## Ga$_{2}$InNSb$_{2}$ [Imm2]
PET-MAD-S 1.6 (machine-learned potential) results
formation enthalpy: -0.12 eV/atom

## FeNi$_{2}$Ag [R-3m]
DFT-HSE06 results
volume per atom: 13.5 A^3/atom

## SrLaGa$_{4}$ [I-4m2], on the lattice of SrLaSi4
HISS results
density of states within about 0.2 eV of the Fermi energy: 0.546 states/eV per atom

## B2Cl3I3 [P-6], at 1.5 GPa
optPBE-vdW results
frequency of the lowest Γ-point optical mode (negative values denote imaginary frequencies): 41.01 1/cm

## InSbNAs [R3m]
DFT-PBEsol results
formation enthalpy: 0.34 eV/atom

## Mg$_{2}$CoSn [P6$_{3}$/mmc], -1% uniaxial strain along [11-20]
DFT-PBEsol results
frequency of the lowest Γ-point optical mode (negative values denote imaginary frequencies): 82.42 1/cm

## AlAsSiSe [P3m1]
PBEsol+D3(BJ) results
formation enthalpy: -0.30 eV/atom

## scheelite-type LuVO$_{4}$, +2.4% biaxial strain in the (110) plane
optB88-vdW results
computed band gap E$_{g}$: 2.47 eV
expt.: unstrained LuVO4 (I41/amd): band gap 3.87 eV (luminescence excitation spectra)